Computed values

orthorhombic Ni3Ga3P4Cl4 (No. 44) by PBE => volume 18.5 Å³/atom
Sn2ZnO3 (Immm) by MACE-MPA-0 (machine-learned potential) => formation energy -1.24 eV/atom
LiAgSe (P4/nmm), +2% biaxial strain in the (001) plane, other dimensions held by PBE0 => theoretical smallest direct gap 2.410 eV
trigonal HgMnS2 (No. 156) by MACE-MPA-0 (machine-learned potential) (remark: not the ground state) => lowest optical phonon at the zone centre (negative if imaginary) 43.79 cm⁻¹
orthorhombic Ni6PtPd (No. 25) by LDA (remark: doubtful: it includes the strain energy of another functional's geometry) => formation energy 0.02 eV/atom
tetragonal ordered In0.5Sc0.5N (No. 122) by PBE => theoretical smallest direct gap 2.246 eV
hexagonal AgK5S3 (No. 189) by r2SCAN+rVV10 => volume 31.7 Å³/atom
monoclinic VLi2O3 (No. 9), opposite spins on successive (100) layers by PBE+U => net magnetic moment 0.00 μB/atom
HgCdSb (F-43m) by LDA => volume 25.9 Å³/atom
vacancy-ordered double perovskite Cs2TeCl6 (Fm-3m) by PBEsol => lowest optical phonon at the zone centre (negative if imaginary) 43.34 cm⁻¹, mean electronic relative permittivity 3.388, long-wavelength refractive index (mean over directions) 1.841, birefringence (extraordinary less ordinary index) 0.000
ideal beta-cristobalite GeO2 (Fd-3m), +2% biaxial strain in the (110) plane by PBEsol => volume 21.9 Å³/atom; vs lab value: unstrained GeO2 (P42/mnm): volume = 9.23 Å³/atom (diffraction)
trigonal Mg2AsI (No. 156), -0.75% (10-10) biaxial strain by PBEsol => lattice constant c 7.126 Å, density 3.987 g/cm³, mean distance to the nearest neighbour 2.681 Å, shortest distance from I to its first shell of neighbours 2.814 Å, longest distance from I to its first shell of neighbours 3.071 Å, strain normal to the (10-10) plane 0.422 %
Ag7Cd (Cmmm), +1% biaxial strain in the (010) plane by PBEsol => volume 17.1 Å³/atom
orthorhombic SnPbSSe (No. 25), -0.75% (001) biaxial strain by r²SCAN => volume 27.3 Å³/atom
tetragonal Ni4ZrAs2 (No. 136), -1% (001) biaxial strain by PET-MAD-S 1.6 (machine-learned potential) => volume 13.0 Å³/atom
matlockite-type BaFBr (No. 129) by PBEsol => lowest optical phonon at the zone centre (negative if imaginary) 73.54 cm⁻¹, mean electronic relative permittivity 3.376, long-wavelength refractive index (mean over directions) 1.837, birefringence (extraordinary less ordinary index) -0.024; vs lab value: refractive index = 1.724 (powder, at 589 nm, along c, grain immersion in white light)
trigonal ZnCd2Br6 (No. 164) by PBE+D3(BJ) (remark: without LO-TO splitting) => highest zone-center phonon frequency 195 cm-1
tetragonal ordered Na0.5Li0.5GaTe2 (No. 113) by MS2 (remark: doubtful: it includes the strain energy of another functional's geometry) => formation energy -0.49 eV/atom
Sb6STe8, two-dimensional crystal, +1.6% equibiaxial in-plane strain by PBEsol => ionization energy 5.03 eV
tetragonal Al2YTiO6 (No. 123) by PBE => density 4.810 g/cm³, mean distance to the nearest neighbour 1.975 Å, lattice constant a 3.683 Å, lattice constant c 7.296 Å, mean distance from the Ti site to its 12 nearest neighbours 2.576 Å
monoclinic GeSi2O6 (No. 5) by r²SCAN => volume 12.9 Å³/atom
AgHgI2, sheet by PBE+D3(BJ) => theoretical band gap 0.00 eV
tetragonal ordered Si0.5Ge0.5O2 (No. 109), +1% uniaxial strain parallel to [001] by PET-MAD-S 1.6 (machine-learned potential) => volume 8.6 Å³/atom
trigonal NiMnCs2I6 (No. 164), -3.6% strain along [1-100], no Poisson relaxation by PBE => theoretical band gap 0.50 eV